DFT results

Cd$_2$P$_3$Cl (No. 15) was studied in DD-r²SCANH with spin-orbit coupling, where its calculated band gap equals 2.14 eV. Experiment gives it a band gap of 1.87 eV (powder).
Within phonons alone in r²SCAN, at 300 K, the yttrium palladium hydride YPd$_3$H (No. 194) is found to have a mean free path of electrons at 300 K in r2SCAN of 30.8 nm.
Within r²SCAN+rVV10, defect chalcopyrite HgGa$_2$S$_4$ is found to have a density of 4.96 g/cm³, an energy above competing phases of -26 meV/atom and a cohesive energy of 3.41 eV/atom. In experiments on HgGa2S4 (I-4), the density is 5 g/cm³ (defect chalcopyrite).
Within r²SCAN, intermetallic BaAl$_4$ (No. 139) is found to have a density of 3.45 g/cm³, an energy above competing phases of -106 meV/atom, a cohesive energy of 3.56 eV/atom and a states at Fermi level of 0.23 per eV per atom. When BaAl4 (I4/mmm) is measured, the density is 3.54 g/cm³ (X-ray density).